First-principles data

PET-OMat-S (machine-learned potential) predicts that PbZrO₃ in #38 (uniaxial strain ε = +1.5% along [010]) has a softest optical mode frequency at q = 0 (negative if unstable) of -68.06 cm⁻¹.
GGA-PBEsol gives fluorite-type LuH2 in Fm-3m (+1% biaxial strain in the (111) plane, other dimensions held) a mean distance to the closest neighbouring atom of 2.157 Å, a minimum first-shell distance around Lu of 2.157 Å and a maximum first-shell bond length around lutetium of 2.165 Å.
modified Tersoff (force field) gives Si in #12 (-0.8% biaxial strain parallel to (001)) (remark: without LO-TO splitting) a maximum zone-center phonon frequency (no LO-TO splitting) of 611 cm⁻¹. In experiments on unstrained Si (diamond, Fd-3m), the highest zone-centre phonon is 520.2 cm⁻¹ (single crystal, 298 K, Raman scattering).
GGA-PBE gives NdNiGa₄ in #63 a lattice constant a of 4.171 Å, a cell parameter along the b axis of 15.70 Å and a c of 6.614 Å.
r2SCAN meta-GGA gives KScHf₂O₆ in #123 a mass per unit volume of 6.795 g/cm^3, a mean distance to the closest neighbouring atom of 2.166 Å, a lattice constant a of 4.022 Å, a c of 8.114 Å and a mean bond length between the Sc site and its 12 nearest neighbours of 2.686 Å.
PBE+U gives K₂CdMnF₆ in #123 a maximum atom-resolved spin moment of 4.660 Bohr magnetons.
HSE06 hybrid DFT predicts that cubic SrTiO₃ has a calculated Eg of 3.24 eV. In the lab, it shows a band gap of 3.2 eV (298 K).
SCAN gives InGaZnO₄ in #160 a calculated Eg of 1.63 eV. Measurements on InGaZnO4 (R-3m) find a band gap of 3.27 eV (powder, optical gap).
GGA-PBE predicts that Ta₃SbO₁₀ in #99 has an average volume per atom of 19.1 Å³ per atom.
GGA-PBE predicts that MnN in I-4m2 (+1.5% biaxial strain in the (001) plane) has an εzz (z normal to the (001) plane) of -1.980 %.
r2SCAN meta-GGA gives Hf2TiCN2 in Imm2 (+2.25% biaxial strain in the (001) plane) (remark: doubtful) an E_strain of 19.73 meV/atom.
optB88-vdW predicts that rock-salt AgF in #225 (uniaxial strain ε = +2.4% along [001]) (remark: doubtful) has a softest optical mode frequency at q = 0 (negative if unstable) of 133.4 cm⁻¹.
GGA-PBEsol gives hcp Fe in P63/mmc (remark: doubtful) a DOS within ~0.2 eV of EF of 1.180 states/eV per atom and a mean Fermi velocity ⟨vF⟩ of 3.690 10⁵ m/s.
HSE06 hybrid DFT predicts that K₂Cd₂Cl₃I₃ in #115 has a calculated direct gap Eg,dir of 2.063 eV.
GGA-PBE predicts that wurtzite LiCl (under 4 GPa) has a volumetric strain of -11.74 %.
GFN1-xTB (tight binding) gives Al₆P₅As in #21 an average volume per atom of 21.4 Å³ per atom.
GGA-PBE gives InGa₃Al₂Sb₆ in #8 (uniaxial strain ε = -2.4% along [010]) a calculated direct gap Eg,dir of 0.265 eV.
r2SCAN meta-GGA gives PbBiSbTe₄ in #119 (under 3 GPa) an average volume per atom of 33.6 Å³ per atom.
HSE06@PBE gives Li₂TaNbO₆ in #146 (uniaxial strain ε = -2% along [0001]) a calculated direct gap Eg,dir of 5.556 eV.
optB88-vdW gives ordered WS₁.₇₅Se₀.₂₅ in #156 (ε = -3% along [112̄0], all other strain components zero) a harmonic mean of the directional hole effective masses of 1.012 m_e.
r²SCAN+rVV10 predicts that Mg₇V in #225 (remark: not the ground state; doubtful: it includes the strain energy of another functional's geometry) has an enthalpy of formation of 0.14 eV/atom.
MS2 gives AgLiTa₂O₆ in #146 an enthalpy of formation of -2.42 eV/atom.
GGA-PBEsol predicts that Ba₄Zr₃HfO₁₂ in #123 has a calculated Eg of 3.21 eV.
PET-MAD-S 1.6 (machine-learned potential) predicts that Hf₆AlSiC₄ in #187 has an average volume per atom of 14.8 Å³ per atom.
PET-OMAD-S (machine-learned potential) gives CdMg3S2Se2 in Cmm2 (-0.75% biaxial strain in the (001) plane) an E_strain of 0.339 meV/atom and a direction-averaged in-plane stress σip (positive for tension) of -0.306 GPa.
r2SCAN meta-GGA predicts that SbSe₃ in #123 (under +5.4% shear between [001] and [100]) (remark: without LO-TO splitting) has a maximum zone-center phonon frequency (no LO-TO splitting) of 118 cm⁻¹.
DFT-LDA gives MgCoO2 in Cm (+1% biaxial strain in the (100) plane) (remark: doubtful: the k-points may have missed a band edge, or a crossing of bands) a calculated Eg of 0.18 eV.
GGA-PBEsol predicts that Cr₂CN in #166 (nonmagnetic calculation) has a DOS within ~0.2 eV of EF of 1.400 states/eV per atom and a mean Fermi velocity ⟨vF⟩ of 2.145 10⁵ m/s.
WC gives CaZn₃S₄ in #38 (remark: doubtful) a harmonic mean of the directional hole effective masses of 0.520 m_e.
SevenNet-0 (machine-learned potential) gives AuAg2Br3 in Cmcm (remark: doubtful: it relaxed to a cell whose proportions differ from the given one's by over 8%) an enthalpy of formation of -0.32 eV/atom.
GGA-PBEsol gives Mg₃Ag₂Se₄ in #215 a bulk modulus of 50 GPa.
GGA-PBE gives Mn3FeSi4 in R3 (+4.5% shear strain between [0001] and [11-20]) a DOS within ~0.2 eV of EF of 0.986 states/eV per atom.